Task: estimate the r2SCAN+D4 result for black arsenic.
Answer: cell volume per atom 24 Å3/atom
When it is measured, the volume is 22.43 Å³/atom (diffraction).

Q: What does r²SCAN give for Cs₆Lu₈O₁₈ (P1̄, triclinic)?
A: The cell volume per atom is 18 Å3/atom.

Task: estimate the r2SCAN+U result for MgNiP2O7 (P1).
Answer: cell volume per atom 11 Å3/atom

Q: What does r²SCAN give for chalcopyrite magnesium germanium arsenide?
A: The cell volume per atom is 25 Å3/atom.